DFT results

crystal  symmetry  case  method  computed band gap [eV]  observed
intermetallic W$_2$Ru$_4$IrPt  C2, monoclinic  Amm2 ordering  HISS  0.00  -
magnesium lanthanum iron oxide MgLa$_2$FeO$_6$  C2/m, monoclinic  -  GGA-PBEsol  0.00  -
C$_{10}$Mn$_2$O$_{10}$  C2/c, monoclinic  in the unit cell of C$_{10}$O$_{10}$Tc$_2$  r²SCAN+rVV10  3.08  -
PuF$_3$ (plutonium(III) fluoride)  P6$_3$/mmc, hexagonal  -  HSE  3.73  -
NbS$_2$Se$_4$Sn$_2$  P3m1, trigonal  +1.2% biaxial strain parallel to (0001)  WC  0.00  -
α-N  Pa-3  -  HSE06+D3  9.58  N2 (Pa-3): optical gap = 8.5 eV (film, 6 K, VUV absorption)
CdCsO$_6$P$_3$  R3, rhombohedral  -  HSE06@PBE  4.51  -
Al$_2$GeN$_4$Zn  Pm, monoclinic  in the unit cell of ZnAl$_2$SnN$_4$  LAK  1.86  -
Sb$_2$SnTe$_4$  R$\bar{3}$m, rhombohedral  ε_[1$\bar{1}$00] = -0.75%, uniaxial  vdW-DF-C09  0.28  -
intermetallic TiW$_2$NbCo$_8$  P3m1, trigonal  -  r²SCAN  0.00  -
Pb3Cd2S2Te3  Cm  -  HSE  0.74  -
Ti5Ru4Al  P4/mmm  -  HSE  0.00  -